Crystal & Space group & Case & Method & Result & expt. \\
\hline
HfSb2S5 & C2/m & - & r²SCAN+rVV10 & conduction-band density of states effective mass 2.68 m0; m*_e along the lightest axis 0.38 m0; m*_e along the heaviest axis 4.36 m0; energy separation to the next conduction band at the CBM 0.20 eV; m*_DOS,h 1.54 m0; effective hole mass m_h* along the direction of smallest mass 0.76 m0 & - \\
YAu2 & I4/mmm & - & r²SCAN & net magnetization 0.00 μ_B/atom & - \\
NaMnAs & P4/nmm & - & r²SCAN+rVV10 & ρ_calc 4.20 g/cc; energy of cohesion 3.22 eV atom⁻¹ & density 4.09 g/cm³ (Cu2Sb type, measured density) \\
PtGeTe & Pca21 & - & r²SCAN+rVV10 & ρ_calc 10.61 g/cc; energy relative to the most stable decomposition products 9 meV atom⁻¹; energy of cohesion 4.73 eV atom⁻¹ & - \\
ThAlSiC2 & P3m1 & - & vdW-DF-cx & formation energy per atom -0.17 eV atom⁻¹ & - \\
KAuS & Cmcm & temperature: 300, carriers: holes, doping: 19 & r²SCAN & second-best-axis μ_p at room temperature computed with AMSET 2 cm²/Vs; ratio of POP to total scattering rate for holes in the pristine crystal at room temperature 99 %; hole mobility at p = 10¹⁹ cm⁻³ and 300 K (AMSET) 8 cm²/Vs; σ (p = 10¹⁹ cm⁻³, 300 K, AMSET) 12 S/cm; p-type zT_max at room temperature for an assumed κ_lat 0.12; hole deformation potential 1.0 eV & - \\
SbAsTe3 & P3m1 & - & HSE & computed E_g (direct) 0.57 eV & - \\
CsPbBiS3 & P21/m & - & r²SCAN+rVV10 & formation energy per atom -0.84 eV atom⁻¹ & - \\
Ti4N5 & I4/m & - & GGA-PBEsol & atomic volume 10.0 A^3/atom & - \\
Pd2GaSb & Pmn21 & - & r²SCAN, from the optical spectrum & ω_p,intra 4.54 eV & - \\
sodium disulfide & P21/c & - & r²SCAN & ρ_calc 1.90 g/cc; energy relative to the most stable decomposition products 38 meV atom⁻¹; energy of cohesion 2.98 eV atom⁻¹ & Na2S2 (α, Na2O2 type, P-62m): density 2.01 g/cm³ \\
Tl2ZrCl6 & P21/c & - & r²SCAN+rVV10 & maximum phonon frequency ω_max at the Gamma point (no NAC) 333 1/cm; absolute Raman efficiency of the dominant line in the 120–400 cm⁻¹ window 229.3 10⁻⁹ per cm and steradian; differential Raman cross-section per unit volume summed over all non-LO lines between 120 and 400 cm⁻¹ 882.5 10⁻⁹ per cm and steradian; area of the most intense Raman band in the 120–400 cm⁻¹ range as a percentage of the full-spectrum area 25 % & - \\
Zr4C3Se & R-3m & - & GGA-PBEsol & computed E_g 0.00 eV & - \\
vacancy-ordered double perovskite Cs2ZrBr6 & Fm-3m & - & HSE & computed E_g 3.86 eV & Cs2ZrBr6 (Fm-3m): optical gap 3.76 eV (nanostructure, UV-visible absorption onset) \\
zirconium dibromide & P-3m1 & - & GGA-PBE & atomic volume 28.7 A^3/atom & - \\
Mg3BeAl3Si2 & P-62m & - & phonons alone in r²SCAN, at 300 K & r2SCAN electron mean free path at room temperature 13.1 nm & - \\